Simulation summary

| Compound | Space group | System | Method | Remark | Result | measured |
|---|---|---|---|---|---|---|
| BeZn3SeTe3 | R3m, no. 160 | - | PET-MAD-S 1.6+D3(BJ) (machine-learned potential) | - | shear modulus (Hill average) 27.23 GPa; Young's modulus (Hill average) 69.80 GPa; elastic constant C11 89.44 GPa; elastic constant C12 36.82 GPa; elastic constant C13 29.01 GPa; elastic constant C33 111.7 GPa | - |
| CaInF6 | Fm-3m, no. 225 | - | r2SCAN | - | volume 20 Å³ per atom | - |
| potassium aluminate | P63/mmc, no. 194 | - | HISS | - | computed band gap 7.4 eV | - |
| SnGe2 | P-3m1, no. 164 | - | PBEsol | doubtful: two programs disagree under PBEsol; metallic, and in good metals electrons carry most of the heat; the lattice part leaves out scattering by electrons, so may be too high | mean lattice thermal conductivity at 300 K 18.57 W/(m K); lattice thermal conductivity across the c axis at 300 K 19.22 W/(m K); lattice thermal conductivity along the c axis at 300 K 17.29 W/(m K); mean lattice thermal conductivity at 300 K with a single isotope of each element 19.99 W/(m K) | - |
| CoNiB2 | Amm2, no. 38 | - | optB88-vdW | - | formation energy -0.3 eV per atom | - |
| Al7As2Sb5 | R3m, no. 160 | +2% uniaxial strain along [11-20], other dimensions held | HSE06 | - | mean distance to the nearest neighbour 2.588 Å; shortest distance from As to its first shell of neighbours 2.478 Å; longest distance from As to its first shell of neighbours 2.599 Å | - |
| KNa2VO4 | I-42m, no. 121 | - | PBEsol | - | static dielectric constant 8 | - |
| Mo | Im-3m | - | r2SCAN | - | electron-phonon coupling constant λ 0.420; electrons' mean free path at 300 K 13.24 nm | electron–phonon coupling constant 0.41 (bcc, by McMillan's formula, from McMillan equation with mu* = 0.13) |
| NaAlS2 | C2/c, no. 15 | - | HSE06 | - | computed band gap 4.5 eV | - |
| Sc2SnS | R-3m, no. 166 | - | PBEsol | - | formation energy -1.3 eV per atom | - |
| Cd3SnSe4 | I-42m, no. 121 | -2% uniaxial strain along [100] | PBEsol | without LO-TO splitting | highest zone-center phonon 177 cm⁻¹ | - |
| CsLiCu2Br4 | I222, no. 23 | +0.5% uniaxial strain along [100] | vdW-DF3-opt1 | - | energy relative to the unstrained cell 0.014 meV/atom; uniaxial stress, positive in tension 0.076 GPa | - |
| cesium oxide | P-3m1, no. 164 | - | rev-vdW-DF2 | without LO-TO splitting | highest zone-center phonon 286 cm⁻¹ | - |
| NaPdO6Br | P312, no. 149 | - | evGW0@PBEsol | - | computed band gap 3.3 eV | - |
| MgIn2HfO6 | R3, no. 146 | -3% uniaxial strain along [11-20] | PBEsol | - | lowest optical phonon at the zone centre (negative if imaginary) 118.1 cm⁻¹ | - |
| titanium carbide | Immm, no. 71 | on the lattice of TiB | r2SCAN+rVV10 | - | density of states within about 0.4 eV of the Fermi level 0.143 states/eV per atom | - |
| InZn | Fd-3m | - | r2SCAN | - | density of states within about 0.2 eV of the Fermi level 0.360 states/eV per atom | - |
| InGa2Sb3 | Imm2, no. 44 | - | PBEsol | - | formation energy -0.1 eV per atom | - |
| WC-type osmium monoboride | - | - | HSE06 | - | volume 10 Å³ per atom | - |
| RbNaLiSb | R3m, no. 160 | - | PET-OMat-S (machine-learned potential) | - | lowest optical phonon at the zone centre (negative if imaginary) 50.62 cm⁻¹ | - |
| Ca2CoO3 | Immm | - | PBEsol | - | volume 12 Å³ per atom | Ca2CoO3 (Cm): volume 19.71 Å³/atom (diffraction) |
| V2O | P-3m1, no. 164 | on the lattice of Ti2O | LAK | - | density of states within about 0.2 eV of the Fermi level 1.342 states/eV per atom; mean Fermi velocity 2.293 10⁵ m/s | - |
| beta-tellurium trioxide | - | -1% biaxial strain in the (0001) plane | PBEsol | without LO-TO splitting | highest zone-center phonon 799 cm⁻¹ | - |
| In4Ga2P5As | P3m1, no. 156 | - | r2SCAN | - | hole mass (harmonic mean over directions) 0.196 m_e | - |
| hydrogen | P63/mmc, no. 194 | at 1 GPa | HSE06+BSE | - | binding energy of the lowest direct exciton 2.404 eV; energy of the lowest bright exciton 7.173 eV; refractive index at 589 nm with excitons 1.482 | H2 (solid, P63/mmc) at ambient pressure: refractive index 1.13 (at 514 nm, 4.4 K, parahydrogen) |
| HfO2 | C2/m | - | WC | - | computed smallest direct gap 4.840 eV | HfO2 (phase not stated): smallest direct gap 5.9 eV |
| MgNbAl4 | F-43m, no. 216 | - | MACE-MPA-0 (machine-learned potential) | - | lowest optical phonon at the zone centre (negative if imaginary) 83.42 cm⁻¹ | - |
| barium hexafluorostannate | Fm-3m, no. 225 | +1.6% biaxial strain in the (001) plane | PET-MAD-S 1.6 (machine-learned potential) | without LO-TO splitting | highest zone-center phonon 585 cm⁻¹ | - |
| CuZr3N | Pmmm, no. 47 | - | MACE-MPA-0 (machine-learned potential) | - | lowest optical phonon at the zone centre (negative if imaginary) 58.41 cm⁻¹ | - |
| LuTiNO2 | I212121 | - | HSE06 | - | formation energy -2.8 eV per atom | - |
| InAlS2 | Pnma | - | PBEsol | - | hole mass (harmonic mean over directions) 0.528 m_e; shear modulus (Hill average) 13.78 GPa; Young's modulus (Hill average) 34.40 GPa; Poisson's ratio (Hill average) 0.248; longitudinal speed of sound in a polycrystal 3.325 km/s | - |
| Ba2CaSeO6 | Fm-3m | - | PBEsol | - | computed band gap 2.4 eV | - |